Computed values

According to r2SCAN meta-GGA, Ti3GeC2 (P63/mmc) has a ΔH_f of -0.95 eV atom⁻¹.

At the B3LYP level, CsMnBr3 (P63/mmc) shows a ΔH_f of -1.65 eV atom⁻¹.

According to r²SCAN, corrected for spin-orbit coupling, molybdenum diiodide (Cmce, #64) has a ΔH_f of -0.46 eV atom⁻¹. Measurements on it find a formation enthalpy of -105 kJ/mol.

According to vdW-DF3-opt2, EuGe2-type strontium digermanide has a ΔH_f of -0.56 eV atom⁻¹.

At the HSE06+D3 level, jeppeite (potassium hexatitanate) (C2/m, #12) shows a ΔH_f of -3.08 eV atom⁻¹.

According to BLYP, Nd2Ti2O7 (P21) has a ΔH_f of -3.41 eV atom⁻¹.

According to revPBE+D3, dwornikite (NiSO4·H2O) (remark: D3 may have made this false) has a ΔH_f of -1.08 eV atom⁻¹.

According to MS2, B2 ZrRu (Pm-3m) has a ΔH_f of -0.70 eV atom⁻¹. In experiments on it, the formation enthalpy is -150 kJ/mol (calorimetry).

At the revPBE+D3 level, KCu4AsS4 (P2_1, #4) shows a ΔH_f of -0.34 eV atom⁻¹.

According to revPBE+D3, L12-ordered Fe3Pt has a ΔH_f of -0.04 eV atom⁻¹.

At the HSE06, corrected for spin-orbit coupling level, gold(III) chloride (P2_1/c, #14) shows a ΔH_f of -0.33 eV atom⁻¹. As measured, it has a formation enthalpy of -117.6 kJ/mol (298.15 K).

At the r²SCAN+rVV10 level, SbTeI (C2/m) shows a ΔH_f of -0.26 eV atom⁻¹. Experiment gives SbTeI (C2/m) a formation enthalpy of -55.9 kJ/mol (at 298 K, by electromotive force measurements).

According to rev-vdW-DF2, D023 HfAl3 (I4/mmm) has a ΔH_f of -0.40 eV atom⁻¹. In the lab, it shows a formation enthalpy of -148 kJ/mol (powder, 300 K, high-temperature direct drop calorimetry).

At the PBE+D3 level, thallium selenoiodide (P4/mnc, #128) shows a ΔH_f of -0.57 eV atom⁻¹. When it is measured, the formation enthalpy is -609.7 kJ/mol (298 K, EMF).

According to r2SCAN meta-GGA, cubic scandium fluoride has a ΔH_f of -4.27 eV atom⁻¹. When it is measured, the formation enthalpy is -1629.2 kJ/mol (298 K).

According to HSE06 hybrid DFT, titanium dibromide (P-3m1, #164) has a ΔH_f of -1.50 eV atom⁻¹. In the lab, it shows a formation enthalpy of -402 kJ/mol (298 K).

According to HSE06+D3, LuAg2 (I4/mmm, #139) has a ΔH_f of -0.33 eV atom⁻¹.

At the PBE+D3 level, calcium gallate (Pna2_1, #33) shows a ΔH_f of -2.28 eV atom⁻¹.

At the vdW-DF3-opt2 level, yttrium tetraboride (P4/mbm, #127) shows a ΔH_f of -0.63 eV atom⁻¹. Experiment gives it a formation enthalpy of -261.7 kJ/mol (UB4 type, 298 K, reaction calorimetry with Pt).

At the optB88-vdW level, NaI (Fm-3m) shows a ΔH_f of -1.36 eV atom⁻¹. When it is measured, the formation enthalpy is -288 kJ/mol (298 K).

At the r2SCAN meta-GGA level, CaMg2Bi2 (P-3m1, #164) shows a ΔH_f of -0.70 eV atom⁻¹.

At the BEEF-vdW level, zinc-blende AlP (F-43m) shows a ΔH_f of -0.67 eV atom⁻¹. As measured, AlP (F-43m) has a formation enthalpy of -166.5 kJ/mol (single crystal, 298 K).

According to MS2, alpha-strontium phosphate has a ΔH_f of -2.99 eV atom⁻¹. Experiment gives Sr3(PO4)2 (R-3m) a formation enthalpy of -985.4 kcal/mol (298 K).

At the r²SCAN+D3 level, La3LuSe6 (Pnnm, #58) shows a ΔH_f of -2.32 eV atom⁻¹.